Calculated properties

| Compound | Symmetry | Theory | Remark | ΔH$_{f}$ [eV per atom] | experiment |
|---|---|---|---|---|---|
| orthorhombic BeCd$_{3}$SeTe$_{3}$ | Pmm2 | DFT-PBEsol | - | -0.4 | - |
| tetragonal BiAg$_{3}$S$_{4}$ | I-42m | PET-MAD-S 1.6 (machine-learned potential) | - | -0.1 | - |
| KBiF4 | P4/mmm, tetragonal | DFT (LDA) | - | -2.9 | - |
| GdSnS | P4/nmm | DFT-r2SCAN | - | -1.2 | - |
| trigonal NbSi$_{5}$C$_{6}$ | P3m1 | DFT-HSE06 | doubtful: it includes the strain energy of another functional's geometry | -0.1 | - |
| Sr2CuZnO4 | P4/mmm | DFT-HSE06 | - | -1.8 | - |
| tetragonal InAg$_{2}$BSe$_{4}$ | I-4 | DFT-r2SCAN | - | -0.3 | - |
| orthorhombic Sr$_{2}$GeO$_{4}$ | Fddd | PBEsol+D3(BJ) | doubtful: it includes the strain energy of another functional's geometry | -2.7 | - |
| orthorhombic Pb$_{3}$CdS$_{3}$Se | Pmmm | DFT-r2SCAN | - | -0.7 | - |
| rhombohedral GaIn$_{3}$P$_{2}$Sb$_{2}$ | R3m | SG4 | - | -0.1 | - |
| triclinic NbLiO$_{3}$ | P-1 | DFT (LDA) | doubtful: it includes the strain energy of another functional's geometry | -2.9 | NbLiO3 (hexagonal, R3c): formation enthalpy = -1365.2 kJ/mol (298 K) |
| hexagonal Ni$_{2}$W | P6/mmm | DFT (LDA) | - | -0.1 | - |
| monoclinic SnZrS$_{3}$Se | C2/m | DFT (LDA) | doubtful: it includes the strain energy of another functional's geometry | -0.9 | - |
| monoclinic Ta$_{2}$Ca$_{2}$O$_{7}$ | C2/m | DFT (LDA) | - | -3.4 | - |
| hexagonal Mo$_{2}$HfWS$_{8}$ | P-6m2 | rev-vdW-DF2 | - | -1.1 | - |
| hexagonal TaVCB | P-6m2 | DFT-r2SCAN | - | -0.3 | - |
| lautite (CuAsS) | Pnma | PET-OMAD-S (machine-learned potential) | - | -0.2 | formation enthalpy = -64.3 kJ/mol (at 298 K, by electromotive force measurements) |
| monoclinic NbLuO$_{4}$ | P2/c | optB86b-vdW | doubtful: it includes the strain energy of another functional's geometry | -3.3 | - |
| ZrTaGa | P4/nmm | TM | - | -0.5 | - |
| orthorhombic MoW$_{2}$NbB$_{4}$ | Amm2 | DFT (LDA) | - | -0.6 | - |
| monoclinic Al$_{3}$InN$_{3}$P | Pm | SevenNet-l3i5 (machine-learned potential) | - | -0.7 | - |
| cubic Cu$_{2}$YMg | Fm-3m | DFT-HSE06 | - | -0.2 | - |
| monoclinic Al$_{3}$V$_{2}$Nb | C2/m | DFT-PBEsol | - | -0.2 | - |
| rhombohedral Cu$_{5}$Pt$_{3}$ | R-3m | DFT-PBEsol | - | -0.1 | - |